Task: estimate the r2SCAN0 result for C15 ZrMo2 (Fd-3m).
Answer: c$_{33}$ 284 GPa, c$_{44}$ 80.6 GPa and c$_{66}$ 80.6 GPa

When EuB6 (Pm-3m) is measured, the C44 is 60 GPa (single crystal, 200 K, ultrasonic).
Task: estimate the r2SCAN result for EuB$_{6}$ (Pm$\bar{3}$m, #221).
Answer: c$_{33}$ 454 GPa, c$_{44}$ 73.0 GPa and c$_{66}$ 73.0 GPa

In experiments on Y3Fe5O12 (Ia-3d), the C44 is 76.6 GPa (garnet, 298 K).
Task: estimate the HSE06+D3 result for Y$_{3}$Fe$_{5}$O$_{12}$ (Ia$\bar{3}$d, #230).
Answer: c$_{33}$ 282 GPa, c$_{44}$ 79.4 GPa and c$_{66}$ 79.4 GPa

Q: What does rev-vdW-DF2 give for PbHfO3 (Pbam)?
A: The c$_{33}$ is 257 GPa, the c$_{44}$ is 72.8 GPa and the c$_{66}$ is 84.6 GPa.

As measured, Mg2Sn (Fm-3m) has a C44 of 36.6 GPa (300 K).
Task: estimate the r2SCAN result for antifluorite Mg$_{2}$Sn.
Answer: c$_{33}$ 88.5 GPa, c$_{44}$ 40.0 GPa and c$_{66}$ 40.0 GPa

Task: estimate the RPBE result for Cs$_{2}$W$_{3}$O$_{9}$(TeO$_{3}$) (P6$_{3}$, #173) (remark: it relaxed far from the starting structure).
Answer: c$_{33}$ 26.5 GPa, c$_{44}$ 8.5 GPa and c$_{66}$ 28.2 GPa

Task: estimate the r2SCAN+D4 result for pyrite-type NiS$_{2}$.
Answer: c$_{33}$ 199 GPa, c$_{44}$ 70.8 GPa and c$_{66}$ 70.8 GPa

Task: estimate the rev-vdW-DF2 result for K$_{2}$Mg(CO$_{3}$)$_{2}$ (R$\bar{3}$m, #166).
Answer: c$_{33}$ 62.7 GPa, c$_{44}$ 9.5 GPa and c$_{66}$ 59.0 GPa

Q: What does revTPSS give for MnSiO3 (P21/c)?
A: The c$_{33}$ is 239 GPa, the c$_{44}$ is 52.1 GPa and the c$_{66}$ is 42.0 GPa.

Q: What does HSEsol give for CaSnO$_{3}$ (Pnma, #62)?
A: The c$_{33}$ is 281 GPa, the c$_{44}$ is 83.8 GPa and the c$_{66}$ is 103 GPa.

Task: estimate the PBE result for ErPdBi (F$\bar{4}$3m, #216).
Answer: c$_{33}$ 127 GPa, c$_{44}$ 39.8 GPa and c$_{66}$ 39.8 GPa

Q: What does optB86b-vdW give for orthorhombic CsPbBr$_{3}$ (Pnma, #62) (remark: it relaxed far from the starting structure)?
A: The c$_{33}$ is 16.7 GPa, the c$_{44}$ is 5.9 GPa and the c$_{66}$ is 7.4 GPa.

Task: estimate the HSE06+D3 result for monoclinic CaSi$_{2}$O$_{5}$.
Answer: c$_{33}$ 394 GPa, c$_{44}$ 27.4 GPa and c$_{66}$ 99.3 GPa

Task: estimate the SCAN result for MAX-phase V$_{2}$GeC.
Answer: c$_{33}$ 308 GPa, c$_{44}$ 172 GPa and c$_{66}$ 89.9 GPa

As measured, Li2B4O7 (I41cd) has a C33 of 55.4 GPa (tetragonal), a C44 of 57.5 GPa (single crystal, 298 K, plate resonance) and a C66 of 46.7 GPa (tetragonal (4mm), single crystal).
Q: What does PBE give for Li$_{2}$B$_{4}$O$_{7}$ (I4$_{1}$cd, #110)?
A: The c$_{33}$ is 39.7 GPa, the c$_{44}$ is 53.5 GPa and the c$_{66}$ is 54.3 GPa.

Experiment gives HfN (Fm-3m) a C44 of 150 GPa (rock salt).
Task: estimate the MS2 result for B1 HfN.
Answer: c$_{33}$ 646 GPa, c$_{44}$ 117 GPa and c$_{66}$ 117 GPa

Q: What does HSE06 give for Ti3AlC2 (P63/mmc)?
A: The c$_{33}$ is 334 GPa, the c$_{44}$ is 138 GPa and the c$_{66}$ is 162 GPa.

As measured, BN (F-43m) has a C44 of 480 GPa.
Task: estimate the r2SCAN+rVV10 result for BN (F-43m).
Answer: c$_{33}$ 825 GPa, c$_{44}$ 470 GPa and c$_{66}$ 470 GPa

Task: estimate the PBEsol result for wolframite InNbO$_{4}$.
Answer: c$_{33}$ 276 GPa, c$_{44}$ 66.3 GPa and c$_{66}$ 58.2 GPa

Q: What does OFR2 give for Ti$_{2}$SnC MAX phase?
A: The c$_{33}$ is 282 GPa, the c$_{44}$ is 102 GPa and the c$_{66}$ is 95.3 GPa.

Q: What does r2SCAN+D4 give for reedmergnerite (NaSi$_{3}$BO$_{8}$)?
A: The c$_{33}$ is 122 GPa, the c$_{44}$ is 60.4 GPa and the c$_{66}$ is 40.4 GPa.

Experiment gives YNi2B2C (I4/mmm) a C33 of 256.1 GPa (77 K, ultrasonic phase method), a C44 of 67 GPa (300 K, time of flight) and a C66 of 142 GPa (300 K, ultrasound).
Q: What does optB86b-vdW give for YNi$_{2}$B$_{2}$C (I4/mmm, #139)?
A: The c$_{33}$ is 274 GPa, the c$_{44}$ is 62.4 GPa and the c$_{66}$ is 131 GPa.

Q: What does r2SCAN give for antifluorite Be$_{2}$C?
A: The c$_{33}$ is 606 GPa, the c$_{44}$ is 211 GPa and the c$_{66}$ is 211 GPa.

Q: What does PBE give for CuInTe2 (I-42d)?
A: The c$_{33}$ is 58.8 GPa, the c$_{44}$ is 26.5 GPa and the c$_{66}$ is 27.0 GPa.

Experiment gives CaO (Fm-3m) a C44 of 80.6 GPa (lime, single crystal, 298 K).
Task: estimate the HSEsol result for lime (CaO).
Answer: c$_{33}$ 242 GPa, c$_{44}$ 82.3 GPa and c$_{66}$ 82.3 GPa

Task: estimate the r2SCAN+D4 result for rock-salt CaTe (Fm$\bar{3}$m, #225).
Answer: c$_{33}$ 94.5 GPa, c$_{44}$ 20.9 GPa and c$_{66}$ 20.9 GPa

Task: estimate the BLYP result for hauerite (MnS$_{2}$) (Pa$\bar{3}$, #205).
Answer: c$_{33}$ 86.2 GPa, c$_{44}$ 33.8 GPa and c$_{66}$ 33.8 GPa

Q: What does r2SCANh give for β-Ga2O3 (C2/m)?
A: The c$_{33}$ is 369 GPa, the c$_{44}$ is 56.7 GPa and the c$_{66}$ is 102 GPa.

In the lab, Zr (P63/mmc) shows a C33 of 166 GPa (experimental value quoted from Landolt-Börnstein), a C44 of 32 GPa (hexagonal, single crystal, 293 K) and a C66 of 43.2 GPa (α, single crystal, 73 K).
Q: What does PBE give for alpha-Zr?
A: The c$_{33}$ is 164 GPa, the c$_{44}$ is 25.7 GPa and the c$_{66}$ is 41.3 GPa.

In the lab, Lu (P63/mmc) shows a C33 of 80.86 GPa (single crystal, ultrasonic), a C44 of 26.79 GPa (hcp, single crystal, 300 K, adiabatic) and a C66 of 27.1 GPa (hcp, single crystal, 300.1 K).
Q: What does r2SCAN+D3 give for hcp Lu?
A: The c$_{33}$ is 103 GPa, the c$_{44}$ is 37.3 GPa and the c$_{66}$ is 33.8 GPa.

Measurements on GaS (P63/mmc) find a C33 of 35.8 GPa (β, single crystal, Brillouin scattering), a C44 of 9.8 GPa (Brillouin scattering by Polian et al.) and a C66 of 44.3 GPa (Brillouin scattering by Polian et al.).
Task: estimate the BEEF-vdW result for hexagonal GaS.
Answer: c$_{33}$ 26.5 GPa, c$_{44}$ 3.5 GPa and c$_{66}$ 37.4 GPa

In experiments on CuBr (F-43m), the C44 is 14.7 GPa.
Task: estimate the optB86b-vdW result for zinc-blende CuBr.
Answer: c$_{33}$ 56.1 GPa, c$_{44}$ 15.5 GPa and c$_{66}$ 15.5 GPa